Computed values

At the r²SCAN level, Ba3B2As4 in P212121 shows an average volume per atom of 32 Å^3/atom.
According to rSCAN, ordered Cd₀.₅Hg₀.₅Se in P-4m2 has an average volume per atom of 29 Å^3/atom.
At the PBEsol level, GaAlPAs in R3m (biaxially strained by +1% in the (11-20) plane) shows an average volume per atom of 22 Å^3/atom.
According to MACE-MPA-0 (machine-learned potential), HgMn₂SSe₂ in Imm2 has an average volume per atom of 26 Å^3/atom.
At the PBEsol level, ordered MgS₀.₅Te₀.₅ in P4/mmm (at 4 GPa) shows an average volume per atom of 21 Å^3/atom.
According to MEAM (force field), MnFe3 in Pmm2 (-0.8% biaxial strain in the (010) plane) has an average volume per atom of 12 Å^3/atom.
At the PET-OMat-S (machine-learned potential) level, MgCd₅S₃Te₃ in Pm (biaxially strained by +2.4% in the (001) plane) shows an average volume per atom of 31 Å^3/atom.
At the Stillinger-Weber (force field) level, Cd₂HgSeTe₂ in P3m1 (biaxially strained by +1.5% in the (0001) plane) shows an average volume per atom of 32 Å^3/atom.
According to PET-OMAD-S (machine-learned potential), PtPdGeSi in Pm (+2% biaxial strain in the (010) plane) has an average volume per atom of 15 Å^3/atom.
At the SevenNet-l3i5 (machine-learned potential) level, HgSO₄ in F-43m shows an average volume per atom of 26 Å^3/atom. Measurements on HgSO4 (Pmn21) find a volume of 12.59 Å³/atom (diffraction).
According to MACE-MPA-0 (machine-learned potential), lutetium niobium oxide (LuNbO₄) in P-4m2 has an average volume per atom of 11 Å^3/atom.
According to PET-OMat-S (machine-learned potential), intermetallic PdAuAg₆In₄ in Cm has an average volume per atom of 19 Å^3/atom.
At the rev-vdW-DF2 level, β-SnF₂ shows an average volume per atom of 18 Å^3/atom. Experiment gives it a volume of 18.11 Å³/atom (diffraction).
At the rev-vdW-DF2 level, anatase-type ZrO2 in I41/amd shows an average volume per atom of 14 Å^3/atom. Experimentally, ZrO2 (P21/c) has a volume of 11.70 Å³/atom (diffraction).
At the LDA level, tungsten sulfide (WS₂) in P6₃/mmc (uniaxially strained by -1% along [11-20]) shows an average volume per atom of 17 Å^3/atom. In the lab, unstrained WS2 (P63/mmc) shows a volume of 17.68 Å³/atom (diffraction).
According to PET-OMat-S (machine-learned potential), Ga2TeS in P4/mmm (at 1 GPa) has an average volume per atom of 22 Å^3/atom.
At the PBE level, zirconium cobalt boride (ZrCo₃B₂) in P6/mmm shows an average volume per atom of 10 Å^3/atom. When it is measured, the volume is 10.39 Å³/atom (diffraction).
According to PBEsol, tin lead oxide (SnPbO₃) in Pm-3m has an average volume per atom of 15 Å^3/atom. Experimentally, SnPbO3 (Fd-3m) has a volume of 15.39 Å³/atom (diffraction).
According to MACE-MPA-0 (machine-learned potential), rock-salt HfN in Fm-3m (at 20 GPa) has an average volume per atom of 11 Å^3/atom. Experimentally, HfN (Fm-3m) at ambient pressure has a volume of 11.53 Å³/atom (diffraction).
At the PET-OMat-S (machine-learned potential) level, NbGe₂Sb in R3m (remark: doubtful: it relaxed to a cell whose proportions differ from the given one's by over 8%) shows an average volume per atom of 21 Å^3/atom.
According to MACE-MPA-0 (machine-learned potential), intermetallic Zn₂Al₅ in C2/m has an average volume per atom of 16 Å^3/atom.
According to r²SCAN, intermetallic InAgAu₂Sn₂ in Immm has an average volume per atom of 22 Å^3/atom.
At the PET-MAD-S 1.6+D3(BJ) (machine-learned potential) level, lead zirconium titanium oxide (Pb₂ZrTiO₆) in P4mm (biaxially strained by -1.2% in the (110) plane) shows an average volume per atom of 13 Å^3/atom.
According to r²SCAN, indium gallium zinc oxide (InGaZnO₄) in R3m (biaxially strained by -0.75% in the (0001) plane) has an average volume per atom of 12 Å^3/atom.